Simulation summary

monoclinic ordered BeCl1.5I0.5 (No. 8) by HSE06+D3 -> calculated lowest direct band-gap energy E_dir 6.579 eV
HfGeO4 (Pc) by SevenNet-0 (machine-learned potential) (remark: without LO-TO splitting) -> ω_max(Γ) 748 1/cm
tetragonal FeCo2Si (No. 123), in the FeCo2Ga lattice by r2SCAN -> D(E) averaged from about 0.2 eV below to about 0.2 eV above E_F 0.247 states/eV per atom, ⟨v_F⟩ 5.863 10⁵ m/s, spin polarization near the Fermi level 28.65 %, highest spin magnetic moment among all atomic sites 3.101 μB [measured: unstrained FeCo2Si (L2_1 full Heusler, Fm-3m): ordered moment = 2.6 μB (for Fe, 300 K, XMCD at L2)]
Ta2W2S7Te (P3m1) by rev-vdW-DF2 -> V/N 19.5 Å³/atom